DFT results

With DFT-r2SCAN, we obtain for Rb₂HfF₆ (space group Fm-3m) an average volume per atom of 18.9 Å³ per atom. When Rb2HfF6 (P-3m1) is measured, the volume is 17.43 Å³/atom (diffraction). With DFT-r2SCAN, we obtain for La₂S (space group R-3m) a formation energy of -1.46 eV per atom. Calculations on Ruddlesden-Popper Sr₂TiO₄ (space group I4/mmm) with DFT-r2SCAN yield a r2SCAN-BTE orientationally averaged lattice thermal conductivity at 300 K in the isotopically pure limit of 6.05 W/m-K and a four-phonon (4ph) share of scattering among the phonons responsible for heat transport at 300 K from the Peierls–Boltzmann equation in r2SCAN of 12 %. With r²SCAN, from the optical spectrum, we obtain for BaNb2O5 (space group Cmmm) a plasma frequency of the conduction electrons of 4.31 eV. With DFT-PBEsol, we obtain for Hf₂S (space group P-3m1) a ρ(300 K) of 22.4 μΩ-cm. Calculations on Li2BeZnSb2 (space group P-4m2) with r²SCAN+rVV10 yield a net spin moment of 0.00 μB/atom. With DFT-r2SCAN, we obtain for LiGa₂ (space group Imma) a crystallographic density Dx of 4.73 g/cc, an E_coh per atom of 2.69 eV per atom and a density of states at the Fermi level of 0.214 per eV per atom. Calculations on TaH2 (space group P63mc) with DFT-r2SCAN yield a crystallographic density Dx of 13.19 g/cc, a decomposition energy ΔEd (compound minus competing phases) of 11 meV per atom, an E_coh per atom of 4.33 eV per atom and a density of states at the Fermi level of 0.21 per eV per atom. Calculations on Nb₃N₄ (space group I-4m2) with DFT-r2SCAN yield a r2SCAN square-wire resistivity ρ (w = 8 nm, T = 300 K) of 111.3 μΩ-cm. With r²SCAN+rVV10, we obtain for Na₂(NO₃)Br (space group Pnma) an orientation-averaged dn/dp of 12.99 10⁻³ per GPa, a maximum stress-optic constant C of 20.2 per TPa, a max. AOFM for longitudinal acoustic waves of 9.26 10⁻¹⁵ s³/kg and a maximum n⁷p²/(ρv) for Brillouin scattering of 162.6 10⁻⁹ m² s/kg. Calculations on CaScMg₆B₄ (space group P3m1) with DFT-r2SCAN yield a computed band-gap energy of 0.00 eV. Calculations on Sr3Sb2O2Te4 (space group C2/m) with r²SCAN+rVV10 yield an average volume per atom of 28.9 Å³ per atom. Calculations on Rb₂PbGeBr₆ (space group Pc) with DFT-r2SCAN yield an average volume per atom of 36.5 Å³ per atom. Calculations on Sr3SnS4 (space group Fmm2) with DFT-HSE06 yield a computed minimum direct band gap of 2.20 eV. Calculations on BiBeO₂F (space group P4mm) with DFT-r2SCAN yield a formation energy of -2.15 eV per atom. With Boltzmann equation in r²SCAN, we obtain for La₂NBr₂F (space group Ibam) a Wigner coherence term as a fraction of the total lattice thermal conductivity at 300 K (r2SCAN, Boltzmann transport) of 7 %, a mean phonon thermal conductivity at 300 K calculated with the r2SCAN functional of 2.53 W/m-K, a κph anisotropy ratio (max/min, 300 K, r2SCAN-BTE) of 4.40, a minimum over directions of the lattice thermal conductivity κl at 300 K from r2SCAN Boltzmann transport of 0.97 W/m-K and an average phonon linewidth-to-frequency ratio at 300 K from the Boltzmann transport equation with r2SCAN of 2.1 %.